UPTe (space group I4/mmm), neutral Te-on-P antisite, 30-atom cell, from the pure elements by r2SCAN meta-GGA (remark: doubtful: it includes the strain energy of another functional's geometry) → E_form -0.39 eV
In₄N₃P (space group Pm, No. 6), carbon at the nitrogen position (C_N) (site 2 of 3), 1 in 12 by BEEF-vdW (remark: doubtful) → net spin magnetization integrated over the cell 0.178 μ_B, largest atomic spin magnetic moment 0.019 μ_B
Mo₂Se₇TeV₂ (space group Cm, No. 8) by HSE06 hybrid DFT → largest atomic spin magnetic moment 1.439 μ_B
In₅Sr (space group P6/mmm, No. 191), neutral missing strontium atom (V_Sr), 36-atom cell by HSE06 hybrid DFT (remark: doubtful) → electronic DOS in a window of about ±0.4 eV centered on the Fermi energy 0.435 states/eV per atom
Ba2LaNbO6 (space group C2/m), P substituting for O (5-fold site), 1 in 24 by r2SCAN meta-GGA → substitution energy 6.68 eV
Au₂GaSb (space group I4̄2d, No. 122), (110) face, 9.6 Å film by PET-OMat-S (machine-learned potential) (remark: doubtful: the cell's symmetry or starting geometry may have kept it from a lower structure) → surface energy 0.32 J m-2
S₄TaW (space group P6̄m2, No. 187), neutral missing tungsten atom (V_W), 24-atom cell, from the pure elements by DFT-LDA (remark: doubtful: it includes the strain energy of another functional's geometry) → E_form 6.49 eV
As₆CoPd (space group C2/m, No. 12), neutral interstitial oxygen atom (Oᵢ), 32-atom cell by r2SCAN meta-GGA (remark: doubtful) → electronic DOS in a window of about ±0.4 eV centered on the Fermi energy 0.361 states/eV per atom
In₄MgSe₈Sn (space group R3m, No. 160), neutral missing selenium atom (V_Se) (next to 3 In and 1 Sn), 28-atom cell, from the pure elements by rev-vdW-DF2 (remark: doubtful: it includes the strain energy of another functional's geometry) → E_form 0.47 eV
Zr3TiVGe3 (space group P-31m), Sb substituting for Ge, 1 in 12 by HSE06 hybrid DFT → substitution energy 0.53 eV
O₈PdPt₂Zn₂ (space group C2, No. 5) by DFT (PBEsol) → computed E_gap 0.90 eV
Pb₂SeSrTe₂ (space group C2, No. 5) by DFT (PBEsol) → CBM effective mass 0.18 m_e
AlCrFe₂ (space group P4/mmm, No. 123) by r2SCAN meta-GGA → magnetic moment per atom 0.28 μB per atom; vs measured: AlCrFe2 (Fm-3m): saturation moment per atom 0.3952 μB (2 K, SQUID)
CuAl2-type dichromium boride, antimony at the chromium position (Sb_Cr), 1 in 16 by v2-sregTM → electronic DOS in a window of about ±0.4 eV centered on the Fermi energy 0.783 states/eV per atom
Ca₂CdO₃ (space group P3̄m1, No. 164), (101̄0) face, 5.9 Å film by r2SCAN meta-GGA → ionization potential (IP) 4.83 eV
MgSb2F8, sheet by HSE12s → ionization potential (IP) 7.84 eV
B₄MoNbTa₂ (space group Amm2, No. 38) by r2SCAN+SOC → electronic DOS in a window of about ±0.4 eV centered on the Fermi energy 0.301 states/eV per atom
FeNbF6 (space group Fm-3m), neutral Fe vacancy, 32-atom cell by r2SCAN meta-GGA (remark: doubtful: the run may have ended in a false, metastable or unconverged electronic or spin state) → electronic DOS in a window of about ±0.4 eV centered on the Fermi energy 0.335 states/eV per atom, spin polarization near the Fermi level -99.98 %
AlAs₃Ga₃N (space group Pmm2, No. 25) by GFN1-xTB (tight binding) → atomic volume 20.0 Å^3/atom
SeSiY₂ (space group R3̄m, No. 166) by PET-OMat-S (machine-learned potential) → lowest q = 0 optical phonon frequency ν_opt (minus sign if imaginary) 128.2 cm-1
YbVO4 (space group I41/amd), Sr substituting for Yb, 1 in 6 by DFT (PBEsol) (remark: 4f moments left out) → electronic DOS in a window of about ±0.4 eV centered on the Fermi energy 0.458 states/eV per atom, net spin magnetization integrated over the cell 0.001 μ_B, largest atomic spin magnetic moment 0.000 μ_B
O₅PW (space group C2/c, No. 15), fluorine at the oxygen position (F_O) (site 2 of 3), 1 in 20 by r2SCAN meta-GGA → electronic DOS in a window of about ±0.4 eV centered on the Fermi energy 0.426 states/eV per atom
B₂PSb (space group R3m, No. 160) by DFT (PBEsol) → E_f 0.12 eV atom⁻¹
silver copper sulfide (space group Pnma, No. 62), (100) face, 15.9 Å film by r2SCAN+D3(BJ)-ATM → ionization potential (IP) 3.40 eV